compound & space group & experiment & theory & atomic volume [Å3/atom] \\
\hline
GdB4 & P4/mbm & - & r²SCAN & 10.3 \\
Ni2Ta11Se8 & Pnnm & volume 18.81 Å³/atom (293 K, diffraction) & r²SCAN & 19.3 \\